{"formula": "C4H8AgNO3S2", "sg": "P21/c", "xc": "r2SCAN+rVV10", "ΔE(VB1–VB2) [eV]": 0.00}
{"formula": "Zr2(AsO4)2(SO4)", "sg": "Cc", "xc": "r2SCAN shifted to the HSE06 gap", "optical absorption edge at 1 μm⁻¹ (direct transitions only) [eV]": 6.62, "calculated onset–gap separation (E_onset − E_gap) [eV]": 0.12, "optical absorption edge at 10 μm⁻¹ (direct transitions only) [eV]": 6.78, "589 nm absorption coefficient due to k-conserving transitions [per μm]": 0.00, "η_max of an ideal 0.5 μm thick solar cell (direct transitions only) [%]": 0.0}
{"formula": "Ni2PtZn", "sg": "P4/mmm, No. 123", "xc": "DFT (r2SCAN)", "Ni-site Vzz [×10²¹ V/m²]": -1.32, "EFG asymmetry parameter η at the Ni site": 0.64, "Ni quadrupolar coupling constant CQ (absolute value) [MHz]": 5.18, "highest ν_NQR(Ni) [MHz]": 2.76, "Zn-site Vzz [×10²¹ V/m²]": 2.50, "EFG asymmetry parameter η at the Zn site": 0.00}
{"formula": "VIBr", "sg": "P2_1/m, No. 11", "xc": "r2SCAN+U+rVV10 shifted to the HSE06 gap", "index of refraction at 589 nm almost perpendicular to the ab-plane": 2.06, "index of refraction at 589 nm along a principal axis tilted 4° from a": 2.14, "refractive index along the b axis at 589 nm": 2.14}
{"formula": "IrZn8Ga2", "sg": "C2/m, No. 12", "xc": "DFT (r2SCAN)", "C_abs/V of a small sphere in water (400–700 nm) [μm²/μm³]": 9.5, "C_abs/V of a small sphere in water (700–1350 nm) [μm²/μm³]": 4.1}
{"formula": "La3PdAu2Hg2In", "sg": "Amm2, No. 38", "xc": "DFT (r2SCAN)", "La 5d electron count per atom (filled states)": 2.3, "mean energy of the filled lanthanum 5d states measured from the Fermi level [eV]": -2.38, "La 4f electron count per atom (filled states)": 0.2, "mean energy of the filled lanthanum 4f states measured from the Fermi level [eV]": -1.85, "Pd 4d electron count per atom (filled states)": 9.4, "mean energy of the filled palladium 4d states measured from the Fermi level [eV]": -2.92}
{"formula": "Sc4GeSbTe2", "sg": "P2/m, No. 10", "xc": "DFT (r2SCAN)", "L*": 69, "a* value": 3, "color parameter b*": 4, "C*": 5}
{"formula": "K2SmYS4", "sg": "P2/m", "xc": "r2SCAN+rVV10", "ΔE(VB1–VB2) [eV]": 0.00}
{"formula": "SnP2Se3S3", "sg": "R3", "xc": "hybrid DFT (HSE06)", "calculated bandgap [eV]": 1.52}
{"formula": "RbNi(CN)2Cl", "sg": "I4/mmm, No. 139", "xc": "r2SCAN shifted to the HSE06 gap", "long-wavelength limit of the optical refractive index n∞": 1.73, "high-frequency relative permittivity": 2.98, "refractive index at a wavelength of 589 nm": 1.76, "Δn(λ → ∞)": 0.040, "Δn at 589 nm": 0.011, "constringence": 26}
{"formula": "Zr6CuAg", "sg": "I4/mmm", "xc": "DFT (r2SCAN)", "Zr 4d electron count per atom (filled states)": 3.1, "mean energy of the filled zirconium 4d states measured from the Fermi level [eV]": -1.50, "Cu 3d electron count per atom (filled states)": 9.7, "mean energy of the filled copper 3d states measured from the Fermi level [eV]": -3.22, "Ag 4d electron count per atom (filled states)": 9.7, "mean energy of the filled silver 4d states measured from the Fermi level [eV]": -5.69}
{"formula": "CeB2C2", "sg": "P4/mbm, No. 127", "xc": "DFT (r2SCAN)", "maximum sphere-projected spin moment [Bohr magnetons]": 0.86, "average spin splitting in the highest 1 eV of occupied states [eV]": 0.034, "avg. spin splitting (CBM to CBM + 1 eV) [eV]": 0.033, "maximum spin polarisation of the current [%]": 0.0, "ΔE (lowest non-altermagnetic order minus lowest altermagnetic order) [meV per magnetic atom]": 0.1, "measured": "ordered moment = 1.5 μB (for Ce, 4.7 K, neutron powder diffraction)"}